Compound & Symmetry & System & Theory & Remark & Result & measured \\
\hline
tetragonal WSnLi2O6 & P4/m & - & PBEsol & - & bulk modulus 150 GPa & - \\
hexagonal YCsO2 & P63/mmc & - & PBEsol & - & calculated smallest direct gap 3.016 eV & - \\
tetragonal TaK2SbO6 & P4/mmm & - & MACE-MPA-0 (machine-learned potential) & - & bulk modulus 157 GPa & - \\
rhombohedral AlGaIn2O6 & R3 & +1.2% isotropic strain within the (0001) plane & HSE06@PBE & - & calculated band gap 3.51 eV & - \\
tetragonal Zn3Mn & P4/mmm & (001) biaxial strain, ε_∥ = +1.6%, ε_⊥ = 0 & PBEsol & - & magnetic moment 0.00 μB/atom & - \\
cubic mercurous oxide (Hg2O) & Pn-3m & same cell size and shape as Ag2O & PBE & - & density of states within about 0.2 eV of the Fermi level 0.396 states/eV per atom & - \\
MgLu2O4 & I4/mmm & - & PBEsol & - & electron effective mass 0.34 m_e & - \\
hexagonal lithium phosphide & - & +0.5% isotropic strain within the (11-20) plane & GW (G₀W₀@PBE) & - & calculated smallest direct gap 2.952 eV & - \\
wurtzite AlN & P63mc & -1.6% biaxial strain in the (10-10) plane & PBEsol & - & electron effective mass 0.31 m_e & - \\
TiTaAlC & P-3m1 & - & PBEsol & - & lattice constant a 3.056 Å; lattice constant c 13.76 Å; density 7.994 g/cm³; mean distance to the nearest neighbour 2.310 Å & - \\
tetragonal SnZnCu2O4 & P4mm & P = 1.5 GPa & PBE+D3(BJ) & - & density of states within about 0.2 eV of the Fermi level 0.305 states/eV per atom & - \\
rhombohedral MgHgPb3Te5 & R3m & P = 4 GPa & MACE-MPA-0 (machine-learned potential) & - & volume 29.8 Å³/atom & - \\
tetragonal WNb & I41/amd & -3% isotropic strain within the (110) plane & PBE & - & calculated band gap 0.00 eV & - \\
rocksalt silver(I) iodide & - & -0.8% isotropic strain within the (001) plane & PBE+D3 & - & calculated smallest direct gap 2.594 eV & unstrained AgI (P63mc): band gap = 2.8 eV \\
BaCaZr2O6 & Imm2 & -1.5% uniaxial strain along [100] & PET-OMat-S (machine-learned potential) & - & volume 14.2 Å³/atom & - \\
orthorhombic Pd2EuGe & Pnma & - & PBE+U & - & formation energy -0.72 eV/atom & - \\
tetragonal HfSrSb2Te2 & P4mm & - & PBEsol & doubtful & shear modulus (Hill average) 33.21 GPa; Young's modulus (Hill average) 83.89 GPa; elastic constant C11 103.7 GPa; elastic constant C12 60.49 GPa; elastic constant C13 26.99 GPa; elastic constant C33 100.0 GPa & - \\
trigonal Cr2LiK3O8 & P-3m1 & - & HSE06 & - & calculated band gap 4.31 eV & - \\
monoclinic ZnCd2MgO4 & Pm & - & PBEsol & - & electron effective mass 0.14 m_e & - \\
W2SSe3 & C2/m & +3% shear strain between [010] and [100] & GFN1-xTB (tight binding) & - & hole mass (harmonic mean over directions) 0.763 m_e; energy relative to the unstrained cell 0.887 meV/atom; shear stress 0.502 GPa & - \\
AlBNAs & P-6m2 & - & LDA (VWN) & doubtful & hole mass (harmonic mean over directions) 0.224 m_e & - \\
tetragonal CoFe2Ru & P4/mmm & - & MACE-MPA-0 (machine-learned potential) & - & bulk modulus 194 GPa & - \\
cubic SiGe7 & P-43m & -0.5% isotropic strain within the (001) plane & Tersoff (force field) & - & energy relative to the unstrained cell 0.541 meV/atom; mean in-plane stress, positive in tension -0.783 GPa & - \\
orthorhombic SiGe & Pmma & -1.2% isotropic strain within the (100) plane & PBE & - & volume 21.7 Å³/atom & - \\